Within r2SCAN meta-GGA, Hf2S (P63/mmc) is found to have a volume of 19 Å³/atom.
Gd2 Mg1 Ni2 (P4/mbm) was studied in r2SCAN meta-GGA, where its volume equals 20 Å³/atom.
Within r²SCAN+rVV10, Al1 P4 Si2 Tl1 (P-42m) is found to have a volume of 27 Å³/atom.
Pd3 Ra1 (P-62m) was studied in r2SCAN meta-GGA, where its volume equals 26 Å³/atom.
Within r²SCAN+rVV10, Cl2 O4 Tc1 Tl1 (I-4) is found to have a volume of 23 Å³/atom.
Bi2MgTiO6 (I4mm) was studied in r²SCAN+rVV10, where its volume equals 13 Å³/atom.
Within r²SCAN+rVV10, Br4 Pt1 Rb2 (P4/mmm) is found to have a volume of 36 Å³/atom.
Experimentally, TlPO4 (Cmcm) has a volume of 12.73 Å³/atom (diffraction). CrVO4-type TlPO4 was studied in r²SCAN+rVV10, where its volume equals 13 Å³/atom.
Within r²SCAN+rVV10, In1 Se2 Y1 (R-3m) is found to have a volume of 28 Å³/atom.
NbBrCl (F-43m) was studied in r2SCAN meta-GGA, where its volume equals 22 Å³/atom.
Br1 Cs1 F1 (I4/mmm) was studied in r2SCAN meta-GGA, where its volume equals 31 Å³/atom.
Ba2 Mo3 P4 Ta1 (P4_2/mcm) was studied in GGA-PBE, where its volume equals 21 Å³/atom.
Al3 Ge2 Si1 Tc3 (C2) was studied in r2SCAN meta-GGA, where its volume equals 14 Å³/atom.
When In2 S4 Zn1 (R3m) is measured, the volume is 22.90 Å³/atom (diffraction). In2 S4 Zn1 (P3m1) was studied in r²SCAN+rVV10, where its volume equals 23 Å³/atom.
In experiments on Sb1 Sr2 (I4/mmm), the volume is 36.29 Å³/atom (diffraction). Within r2SCAN meta-GGA, Sb1 Sr2 (I4/mmm) is found to have a volume of 38 Å³/atom.
Within r2SCAN meta-GGA, As2 Pd2 Sr3 (Immm) is found to have a volume of 28 Å³/atom.
Within r2SCAN meta-GGA, Ca1 Ge3 Y1 (Immm) is found to have a volume of 23 Å³/atom.
As measured, Au1 S2 V1 (P63/mmc) has a volume of 16.49 Å³/atom (diffraction). Au1 S2 V1 (P-6m2) was studied in GGA-PBE, where its volume equals 17 Å³/atom.
half-Heusler HfIrSb (F-43m) was studied in r²SCAN+rVV10, where its volume equals 21 Å³/atom.
Within r²SCAN+U, Fe1 O3 Pb1 (R3) is found to have a volume of 12 Å³/atom.
Al3 Pt1 (Pnma) was studied in r2SCAN meta-GGA, where its volume equals 16 Å³/atom.
Nb3 Re1 (Fm-3m) was studied in r2SCAN meta-GGA, where its volume equals 17 Å³/atom.
Within GGA-PBE, Ni1 V1 (P4/mmm) is found to have a volume of 12 Å³/atom.
In the lab, Ba2 In1 Sm1 Te5 (Cmc21) shows a volume of 35.76 Å³/atom (153 K, diffraction). Within r²SCAN+rVV10, Ba2 In1 Sm1 Te5 (Cmc2_1) is found to have a volume of 37 Å³/atom.